Calculated properties

* Cu4O3 (space group I41/amd, No. 141), using the r²SCAN-relaxed structure: PBEsol with its own U and V spin moment per Cu atom 0.67 Bohr magnetons; vs lab value: ordered moment 0.46 μB (single crystal, for Cu, single-crystal neutron diffraction)
* BaTm2CuO5 (space group Pnma): revPBE (remark: 4f moments left out) spin moment per Cu atom 0.54 Bohr magnetons
* Ba2Cu3O4Cl2 (space group I4/mmm, No. 139): rev-vdW-DF2 spin moment per Cu atom 0.42 Bohr magnetons; vs lab value: ordered moment 0.58 μB (for Cu, 5 K, neutron powder diffraction)
* monoclinic CuO: HSE06+D3 spin moment per Cu atom 0.70 Bohr magnetons; vs lab value: ordered moment 0.65 μB (for Cu)
* tolbachite (CuCl2) (space group C2/m, No. 12): PBE+D3 spin moment per Cu atom 0.48 Bohr magnetons; vs lab value: ordered moment 0.5 μB (for Cu, at 2 K, by neutron diffraction, on a powder)
* Ho-211 (BaHo2CuO5): r²SCANh (remark: 4f moments left out) spin moment per Cu atom 0.68 Bohr magnetons
* CuHg(SeO3)2 (space group P21/c, No. 14): optB88-vdW spin moment per Cu atom 0.58 Bohr magnetons
* Cu3CdTi4O12 (space group Im-3, No. 204): DFT-PBE spin moment per Cu atom 0.55 Bohr magnetons